Computed values

orthorhombic InOCl (indium oxychloride) [Pmmn] by HSE06 => calculated band gap Eg 4.01 eV
orthorhombic Be2TeS [Pna2_1] by r2SCAN+rVV10 => incompressibility 77 GPa
rhombohedral MoCrO3 [R-3], ion: Cu, by: interstitial, directions: 1 by a search for hops corrected in HSE06 (with a learned potential, which alone relaxed some or all structures) => HSE06 migration barrier of interstitial Cu along the lowest-energy path 2.36 eV
bismuthinite (bismuth(III) sulfide) [Pnma] by r2SCAN+D4 => net spin moment 0.00 μB per atom
MgZrO3 [R-3], (20-25) surface by r2SCAN => γ_surf 1.30 J/m^2
MgGaAlTe2Se2 [C2] by r2SCAN+rVV10 => rigidity modulus 19 GPa, modulus of elasticity 49 GPa
cubic Ca3LiSiS3 [I-43m] by r2SCAN => incompressibility 51 GPa
tetragonal AlAuZn2Te4 [I-42m] by HSE06 with spin-orbit coupling => calculated band gap Eg 1.42 eV
monoclinic ScTaO4 (scandium tantalate) [P2_1/c] by r2SCAN => density 6.75 g/cm³, energy relative to competing phases 27 meV per atom, cohesion energy 7.35 eV per atom
orthorhombic Al3SiCN3 [Cmc2_1] by HSE06 => calculated lowest direct bandgap 4.69 eV
W2RuN [P63/mmc] by r2SCAN => density 16.01 g/cm³, energy relative to competing phases 180 meV per atom, cohesion energy 6.83 eV per atom, DOS(EF) 0.55 per eV per atom
hexagonal CoKO2 [P6_3/mmc] by r2SCAN+U => density 4.91 g/cm³, energy relative to competing phases 73 meV per atom [lab value: CoKO2 (tetragonal, P4/nmm): density 3.65 g/cm³ (powder, directly measured, not X-ray density)]
orthorhombic PtRb2S [Cmcm] by HSE06 => atomic volume 30.3 Å3/atom
rhombohedral MoScSi62 [R3m] by r2SCAN => largest local moment 1.94 Bohr magnetons, saturation magnetization 0.00 T, E(lowest non-FM order) − E(FM) -3 meV per magnetic atom
CsBa20O20 [Fmmm], temperature: 800, phases: crystal by r2SCAN+rVV10 => V_cryst (AIMD, 800 K) 27.22 Å3/atom
Ge2Si [Imma], (013) surface by r2SCAN => γ_surf 1.32 J/m^2
cubic KAs3O6 [Pa-3], ISPIN = 1 by r2SCAN => formation enthalpy -1.34 eV per atom
cubic Sn4Co3Sc9 [Pm-3m], neutral Sc vacancy (V_Sc), scandium chemical potential at its upper limit by r2SCAN => E_form -0.09 eV
orthorhombic AlGaMo [Cmcm] by r2SCAN => incompressibility 161 GPa
tetragonal Sn2Sc3Ba2O2 [I4/mmm] by r2SCAN => density 5.29 g/cm³, energy relative to competing phases 213 meV per atom, cohesion energy 4.85 eV per atom, DOS(EF) 0.44 per eV per atom
Al2TeSe2 [Cc] by r2SCAN+rVV10 => rigidity modulus 21 GPa, modulus of elasticity 53 GPa
B6AsP5 [C2], (10-2) surface by r2SCAN => γ_surf 1.99 J/m^2
orthorhombic MnFe2Ge [Cmcm] by r2SCAN => largest local moment 3.24 Bohr magnetons, saturation magnetization 1.91 T, absolute value of the spin polarization at EF 34 %, E(lowest non-FM order) − E(FM) 30 meV per magnetic atom [lab value: MnFe2Ge (hexagonal DO19, P63/mmc): saturation moment per atom 1.212 μB (5 K, vibrating sample magnetometry)]
Na3LiBa4Te4F4 [P-42m] by r2SCAN+rVV10 => incompressibility 37 GPa